Simulation summary

[DFT-PBEsol] Ti2C (Fd-3m): unit cell dimension a = 8.550 angstrom, ρ = 4.580 g cm⁻³, mean distance to the closest neighbouring atom = 2.089 angstrom, shortest bond length from Ti to its first coordination sphere = 2.089 angstrom, longest Ti bond length in the first coordination shell = 2.089 angstrom [expt.: a = 8.6 Å (ordered carbon vacancies, 33 at.% C)]
[DFT-PBEsol] AlSb (F-43m), -0.5% uniaxial strain along [111]: unit cell dimension a = 6.163 angstrom, ρ = 4.221 g cm⁻³, mean distance to the closest neighbouring atom = 2.664 angstrom, shortest bond length from Sb to its first coordination sphere = 2.664 angstrom, longest Sb bond length in the first coordination shell = 2.670 angstrom, mean lateral strain ε_lat = 0.113 % [expt.: unstrained AlSb (sphalerite, F-43m): density = 4.218 g/cm³; unstrained AlSb (zincblende, F-43m): a = 6.14 Å (298 K)]
[DFT-PBEsol] In5Ga2PAs6 (R3m), +0.75% biaxial strain parallel to (0001): unit cell dimension a = 4.232 angstrom, c = 71.84 angstrom, ρ = 5.338 g cm⁻³, mean distance to the closest neighbouring atom = 2.551 angstrom, shortest bond length from As to its first coordination sphere = 2.454 angstrom, longest As bond length in the first coordination shell = 2.640 angstrom
[DFT-PBE] Ag2PbO2 (C2/c), +3% biaxial strain in the (001) plane: unit cell dimension a = 9.062 angstrom, lattice parameter b = 9.403 angstrom, c = 6.306 angstrom, ρ = 7.840 g cm⁻³, mean distance to the closest neighbouring atom = 2.146 angstrom, shortest bond length from Pb to its first coordination sphere = 2.284 angstrom [expt.: Ag2PbO2 (C2/c): b = 8.704 Å (crystal structure refinement, on the paper's own axes)]
[DFT-r2SCAN] zinc telluride: unit cell dimension a = 6.112 angstrom, ρ = 5.613 g cm⁻³, mean distance to the closest neighbouring atom = 2.647 angstrom [expt.: a = 6.1 Å (cubic), density = 5.6 g/cm³]
[DFT-r2SCAN] platinum monosulfide (P42/mmc): unit cell dimension a = 3.496 angstrom, c = 6.111 angstrom, ρ = 10.10 g cm⁻³, mean distance to the closest neighbouring atom = 2.322 angstrom, shortest bond length from Pt to its first coordination sphere = 2.322 angstrom, longest Pt bond length in the first coordination shell = 2.322 angstrom [expt.: a = 3.477 Å (tetragonal), density = 10.2 g/cm³ (cooperite, calculated from X-ray cell)]
[PBE+D3(BJ)] AgO4I (I-42m): unit cell dimension a = 5.210 angstrom, ρ = 5.140 g cm⁻³ [expt.: AgO4I (tetragonal, I41/a): density = 5.68 g/cm³]
[DFT (LDA)] SnGe2SiO8 (C2/m), +3% biaxial strain parallel to (001): unit cell dimension a = 8.960 angstrom, lattice parameter b = 5.998 angstrom, c = 4.300 angstrom, ρ = 6.038 g cm⁻³, mean distance to the closest neighbouring atom = 1.850 angstrom, shortest bond length from Sn to its first coordination sphere = 2.013 angstrom
[DFT-PBE] Y3Ni13C2 (P6/mmm): unit cell dimension a = 4.961 angstrom, c = 10.70 angstrom
[DFT-PBE] Bi2RuFeO6 (R3), -3% biaxial strain parallel to (0001): unit cell dimension a = 5.495 angstrom, c = 14.52 angstrom, ρ = 8.801 g cm⁻³, mean distance to the closest neighbouring atom = 2.068 angstrom, shortest bond length from Fe to its first coordination sphere = 1.963 angstrom, longest Fe bond length in the first coordination shell = 2.170 angstrom
[DFT-PBEsol] Ga6N5P (P3m1), +2% biaxial strain parallel to (0001): unit cell dimension a = 3.339 angstrom, c = 16.13 angstrom, ρ = 5.537 g cm⁻³, mean distance to the closest neighbouring atom = 1.984 angstrom, shortest bond length from Ga to its first coordination sphere = 1.945 angstrom, longest Ga bond length in the first coordination shell = 2.014 angstrom
[DFT-r2SCAN] Au3CuSn4 (C2/m), -2% biaxial strain in the (001) plane: unit cell dimension a = 12.89 angstrom, lattice parameter b = 4.250 angstrom, c = 7.536 angstrom, ρ = 10.87 g cm⁻³, mean distance to the closest neighbouring atom = 2.701 angstrom, shortest bond length from Au to its first coordination sphere = 2.591 angstrom
[PBE+U] AgMn2TlO4 (P63/mmc): unit cell dimension a = 3.132 angstrom, c = 26.54 angstrom
[DFT-PBEsol] Y2Sc2InN5 (I4mm), -2% biaxial strain parallel to (001): unit cell dimension a = 3.244 angstrom, c = 23.88 angstrom, ρ = 5.982 g cm⁻³, mean distance to the closest neighbouring atom = 2.234 angstrom, shortest bond length from N to its first coordination sphere = 2.141 angstrom, longest N bond length in the first coordination shell = 2.742 angstrom
[DFT-PBE] Nb2RuIrO8 (Cmmm): unit cell dimension a = 6.589 angstrom, lattice parameter b = 6.673 angstrom, c = 6.261 angstrom, ρ = 7.323 g cm⁻³, mean distance to the closest neighbouring atom = 2.018 angstrom, shortest bond length from O to its first coordination sphere = 2.005 angstrom
[r²SCAN+D3(BJ)] TaWS4 (P-6m2), -1.5% biaxial strain parallel to (0001): unit cell dimension a = 3.197 angstrom, c = 12.34 angstrom, ρ = 7.495 g cm⁻³, mean distance to the closest neighbouring atom = 2.424 angstrom, shortest bond length from S to its first coordination sphere = 2.410 angstrom, longest S bond length in the first coordination shell = 2.438 angstrom
[rev-vdW-DF2] W2NCl8 (P-1), +1% biaxial strain parallel to (001): unit cell dimension a = 6.285 angstrom, lattice parameter b = 6.346 angstrom, c = 6.946 angstrom, ρ = 4.068 g cm⁻³, mean distance to the closest neighbouring atom = 2.192 angstrom, shortest bond length from Cl to its first coordination sphere = 2.273 angstrom
[PBE+U] Y4Ni3O10 (I4/mmm): unit cell dimension a = 3.774 angstrom, c = 26.93 angstrom
[DFT-PBE] ZrTi3Si4 (Pm), -1% strain applied along the [010] axis: unit cell dimension a = 5.107 angstrom, lattice parameter b = 3.652 angstrom, c = 6.705 angstrom, ρ = 4.610 g cm⁻³, mean distance to the closest neighbouring atom = 2.512 angstrom, shortest bond length from Ti to its first coordination sphere = 2.567 angstrom
[DFT-PBEsol] FeB-type YNi (Pnma): unit cell dimension a = 7.042 angstrom, lattice parameter b = 4.067 angstrom, c = 5.401 angstrom, ρ = 6.338 g cm⁻³, mean distance to the closest neighbouring atom = 2.658 angstrom [expt.: a = 7.156, b = 4.124, c = 5.515 Å (diffraction, on the paper's own axes)]
[DFT-PBE] MgZn5O6 (R3): unit cell dimension a = 5.684 angstrom, c = 15.82 angstrom, ρ = 5.031 g cm⁻³, mean distance to the closest neighbouring atom = 1.993 angstrom, shortest bond length from Zn to its first coordination sphere = 1.997 angstrom, longest Zn bond length in the first coordination shell = 2.017 angstrom
[DFT-PBEsol] VPtNi (Imm2): unit cell dimension a = 2.652 angstrom, lattice parameter b = 3.616 angstrom, c = 7.914 angstrom, ρ = 13.33 g cm⁻³, mean distance to the closest neighbouring atom = 2.575 angstrom
[DFT-PBE] Y3Co2Ni7 (R-3m): unit cell dimension a = 4.956 angstrom, c = 24.41 angstrom
[DFT-PBE] Na6SbBi (P-6m2): unit cell dimension a = 5.425 angstrom, c = 9.649 angstrom, ρ = 3.164 g cm⁻³, mean distance to the closest neighbouring atom = 3.157 angstrom, shortest bond length from Na to its first coordination sphere = 3.132 angstrom, longest Na bond length in the first coordination shell = 3.537 angstrom